Simulation summary

Crystal  Space group  Case  measured  Functional  Remark  Result
In3GaSe3S  R3m  +2.4% shear strain between [11-20] and [0001]  -  r2SCAN+D3(BJ)  -  calculated energy band gap 0.91 eV
La3Y2AlO9  P3m1  -  -  GGA-PBEsol  -  electron band mass 0.84 m₀
C2H6N10O2  P-1  at 4 GPa  C2H6N10O2 (P-1) at ambient pressure: volume 8.73 Å³/atom (153 K, diffraction)  vdW-DF3-opt2  -  average volume per atom 7.7 A^3/atom
Cr4Mo3  C2/m  +2.25% biaxial strain in the (001) plane, other dimensions held  -  GGA-PBEsol  -  R(589 nm) 62.19 %; refractive index n (λ = 589 nm) 3.696; imaginary part of the refractive index at 589 nm 4.129; refractive index n (λ = 193 nm) 0.760; imaginary part of the refractive index at 193 nm 2.512
W3Mo2  Fmmm  +0.75% uniaxial strain along [001]  -  r2SCAN meta-GGA  doubtful  energy difference ΔE with respect to the unstrained lattice 1.013 meV per atom
TiIr  Pm-3m  at 12 GPa  -  DFT-LDA  doubtful  average electron speed at the Fermi level 3.009 10⁵ m/s
Zr2TiVS8  P-3m1  -  -  r2SCAN+D3(BJ)  -  largest single-site spin moment (m_max) 1.302 μB
Mg2LuSbO6  C2/m  -  -  AM05  -  calculated minimum vertical band gap 2.395 eV
Mg2ZrGeO6  R3  -  -  DFT-LDA  doubtful: it includes the strain energy of another functional's geometry  formation enthalpy -2.95 eV per atom
Hg2SnGeP4  I-4  -  -  r2SCAN meta-GGA  -  mass density 6.223 g/cm³; mean nearest-neighbor separation 2.421 Å; unit-cell edge length a 5.819 Å; c-axis lattice parameter 11.29 Å; average nearest-neighbor distance at the 4-coordinate Hg site 2.563 Å
MgY2O4  Cmce  -  -  vdW-DF2  -  formation enthalpy -3.68 eV per atom
Be2Si2P3Bi  C2  -  -  DFT-LDA  -  average volume per atom 18.3 A^3/atom
Y2Pd12BiP  I4/mmm  -  -  r2SCAN meta-GGA  -  mass density 10.50 g/cm³; mean nearest-neighbor separation 2.670 Å; unit-cell edge length a 7.981 Å; c-axis lattice parameter 8.416 Å; average nearest-neighbor distance at the 12-coordinate P site 2.783 Å
rock-salt RbF  Fm-3m  -  volume 22.43 Å³/atom (diffraction)  PET-OMat-S+D3(BJ) (machine-learned potential)  -  average volume per atom 22.8 A^3/atom
RTP (RbTiPO5)  -  at 10 GPa  -  TASK  doubtful  electron band mass 2.23 m₀
CdI2-type SiS2  P-3m1  +4.5% shear strain between [0001] and [11-20]  -  r2SCANh  -  calculated energy band gap 2.25 eV
TlGaSSe  P3m1  -  -  r2SCAN+D3(BJ)  -  formation enthalpy -0.44 eV per atom
GaAl2N2As  P3m1  -  -  N12  -  density of electronic states g(E) within roughly 0.4 eV on either side of the Fermi level 0.191 states/eV per atom
C6Al2Cl10N2S4  P-1  at 2 GPa  -  BEEF-vdW  doubtful  electron band mass 1.95 m₀
L12 Fe3Ga  -  -0.75% uniaxial strain along [111]  unstrained Fe3Ga (Fm-3m): ordered moment 1.7 μB (for Fe)  HSE06 hybrid DFT  -  density of electronic states g(E) within roughly 0.2 eV on either side of the Fermi level 0.351 states/eV per atom; spin polarisation of the electronic states near the Fermi level -31.27 %; largest single-site spin moment (m_max) 2.820 μB
MnNi5Pd2  I4/mmm  -  -  PBEsol+DMFT  -  largest paramagnetic-state d-shell local moment at long times 3.513 μB; largest instantaneous d-shell magnetic moment 3.680 μB
Ca2MgHgAs4  I-4m2  -  -  HSE06 hybrid DFT  -  calculated energy band gap 0.00 eV
NbW7  P4/mmm  +1.2% uniaxial strain along [110]  -  PBEsol+DMFT  -  largest paramagnetic-state d-shell local moment at long times 0.049 μB; largest instantaneous d-shell magnetic moment 1.693 μB; m*/m_band 1.010
Ta4V6GeSi  P-3m1  -  -  MS2  doubtful: it includes the strain energy of another functional's geometry  formation enthalpy -0.30 eV per atom